Simulation summary

At the DFT (r2SCAN) level, SnVO2 in R-3m shows a bulk modulus B of 133 GPa.
At the DFT (r2SCAN) level, Ba7BiRu16O48 in P31m shows a bulk modulus B of 87 GPa.
According to DFT (r2SCAN), tetragonal Ag4 Sn1 in I4/m has a bulk modulus B of 92 GPa.
According to DFT (LDA), orthorhombic Ba4 Bi1 S2 in Cmcm has a bulk modulus B of 34 GPa.
At the r2SCAN+D4 level, NbTeSe in R3m shows a bulk modulus B of 37 GPa.
At the r2SCAN+rVV10 level, karrooite (MgTi2O5) in Cmcm shows a bulk modulus B of 181 GPa. In experiments on it, the bulk modulus is 165 GPa (karrooite (pseudobrookite type), ordered cations, K' fixed at 4, high-pressure X-ray diffraction).
At the DFT (r2SCAN) level, tetragonal Ru2 Si1 W1 in P4/mmm shows a bulk modulus B of 312 GPa.
At the DFT (r2SCAN) level, orthorhombic Au4 K1 Sn6 in Fddd shows a bulk modulus B of 63 GPa.
At the DFT (r2SCAN) level, La3Co4Si4 in Immm shows a bulk modulus B of 93 GPa.
According to DFT (r2SCAN), tetragonal Cu6 Nb1 Ta1 Te8 in P-4m2 has a bulk modulus B of 34 GPa.
According to DFT (r2SCAN), monoclinic Hf1 N3 Ti2 in C2/m has a bulk modulus B of 271 GPa.
At the r2SCAN+rVV10 level, infinite-layer CaCuO2 shows a bulk modulus B of 141 GPa. Experiment gives CaCuO2 (P4/mmm) a bulk modulus of 96 GPa.